Calculated properties

formula & symmetry & system & lab value & functional & remark & result \\
\hline
wurtzite gallium phosphide & P6_3mc & - & GaP (zinc blende, F-43m): highest zone-centre phonon 367.3 cm⁻¹ (300 K, Raman scattering) & GFN1-xTB (tight binding) & without LO-TO splitting & highest-frequency Γ mode without LO–TO splitting 314 1/cm \\
intermetallic Ru3Co & Pmm2 & - & - & rSCAN & - & total magnetic moment per atom 0.22 Bohr magnetons per atom \\
ZrSi5N8 & I-4 & on the lattice of GeSi5N8 & - & LAK & - & calculated E_gap 4.39 eV \\
CrMnP2 & P-3m1 & on the lattice of CrMnAs2 & - & AM05 & - & calculated E_gap 0.00 eV \\